Simulation summary

At the hybrid DFT (HSE06) level, BeZn<sub>3</sub>Te<sub>4</sub> (I-42m, No. 121) shows a calculated electronic band gap of 2.73 eV.
According to DFT (r2SCAN), GePbS<sub>4</sub> (I-4, No. 82) has a theoretical density of 4.120 g/cm3, an average nearest-neighbor distance ⟨d<sub>NN</sub>⟩ of 2.267 Å, a unit-cell parameter a of 5.841 Å, a lattice parameter c of 9.643 Å and a Pb-site bond length averaged over the 4 nearest neighbours of 2.528 Å.
At the DFT (PBEsol) level, MgAl<sub>2</sub>GeN<sub>4</sub> (I-4, No. 82) shows a calculated electronic band gap of 2.98 eV.
At the DFT (r2SCAN) level, FeB-type MnB (Pnma) shows a volume of 8.3 A^3/atom. As measured, it has a volume of 8.58 Å³/atom (diffraction).
According to DFT (r2SCAN), CoNi<sub>2</sub>Cu<sub>3</sub>Sn<sub>6</sub> (R-3, No. 148) has a theoretical density of 8.457 g/cm3, an average nearest-neighbor distance ⟨d<sub>NN</sub>⟩ of 2.549 Å, a unit-cell parameter a of 6.960 Å, a lattice parameter c of 15.15 Å, an average distance d<sub>avg</sub> from Ni to the 8 nearest atoms of 2.586 Å and an average distance d<sub>avg</sub> from Co to the 8 nearest atoms of 2.567 Å.
According to HSE06+D3(BJ), antimony telluride iodide (SbTeI) (P3m1, No. 156) has a calculated electronic band gap of 1.05 eV. Measurements on SbTeI (phase not stated) find an optical gap of 1.28 eV (in the basal plane, E perpendicular to c).
According to DFT-LDA, MoWO<sub>4</sub> (P-42<sub>1</sub>m, No. 113) has a formation energy per atom of -2.36 eV per atom.
At the BLYP level, BaAg2VS4 (I222) shows a formation energy per atom of -1.04 eV per atom.
According to r2SCAN+D3(BJ), Al<sub>2</sub>SeS (Cm, No. 8) has a formation energy per atom of -0.87 eV per atom.
According to DFT (r2SCAN), K<sub>2</sub>MgSnS<sub>4</sub> (I-42m, No. 121) has a theoretical density of 2.888 g/cm3, an average nearest-neighbor distance ⟨d<sub>NN</sub>⟩ of 2.645 Å, a unit-cell parameter a of 7.810 Å, a lattice parameter c of 6.589 Å and a Sn-site bond length averaged over the 4 nearest neighbours of 2.414 Å.
At the TM level, Ca<sub>4</sub>Sc<sub>6</sub>O<sub>13</sub> (I-43m, No. 217) shows a formation energy per atom of -3.13 eV per atom.
According to PET-OMAD-S+D3(BJ) (machine-learned potential), mercury(II) selenide (HgSe) (Pnma, No. 62) (biaxial ε<sub>∥</sub> = -0.75%, (100) plane) (remark: doubtful: it relaxed to a cell whose proportions differ from the given one's by over 8%) has a volume of 24.7 A^3/atom. In experiments on unstrained HgSe (F-43m), the volume is 28.07 Å³/atom (diffraction).